- SnHfSi2O8 (Pm), Pm site ordering, fraction of unlike pairs = 44%: r²SCAN (remark: doubtful: a label or description may not fit the structure that was computed) theoretical bandgap 3.02 eV
- CsFeTe2O6 (P6_3mc): PBE+U E_f -1.67 eV per atom
- HfO2 (P42/nmc): GGA-PBEsol B_0 207 GPa [experiment: HfO2 (PbCl2 type, Pnma): bulk modulus = 340 GPa]
- Mo4S3Se3Te2 (P3m1): rev-vdW-DF2 mass density 6.535 g/cm3, average nearest-neighbor distance 2.524 Å, a-axis lattice constant 3.305 Å, ⟨d⟩ from the Mo site to its 6 NNs 2.543 Å
- Hf2Si3C3Sn2 (R3m): rev-vdW-DF2 D(E) averaged from about 0.2 eV below to about 0.2 eV above E_F 0.491 states/eV per atom
- NbWSi4 (C2/m), -2% biaxial strain in the (001) plane: AM05 D(E) averaged from about 0.2 eV below to about 0.2 eV above E_F 0.267 states/eV per atom
- TiVCo2Si2 (P2_1/m): LDA shortest Co–neighbor distance in the first coordination shell 2.222 Å, maximum first-shell bond length around cobalt 2.284 Å
- LaRu2BiO6 (R32): HSE total magnetic moment per atom 0.20 μB/atom
- PtIrSi2 (Pmn21), +1% biaxial strain in the (001) plane: GGA-PBEsol D(E) averaged from about 0.2 eV below to about 0.2 eV above E_F 0.134 states/eV per atom, E_strain 3.274 meV per atom, direction-averaged in-plane stress σ_ip (positive for tension) 3.646 GPa
- GaAl3O6 (R-3), +2% uniaxial strain along [11-20], other dimensions held: GGA-PBE average nearest-neighbor distance 1.894 Å, shortest Al–neighbor distance in the first coordination shell 1.881 Å, maximum first-shell bond length around aluminum 2.054 Å
- BN (Fmm2): GW (G0W0@PBE) theoretical lowest direct bandgap 6.226 eV [experiment: BN (hexagonal (h-BN), P63/mmc): smallest direct gap = 6.45 eV (film, doped, 300 K, photocurrent excitation spectroscopy)]
- YScN2 (C2/m): GGA-PBEsol V/N 12.8 A^3/atom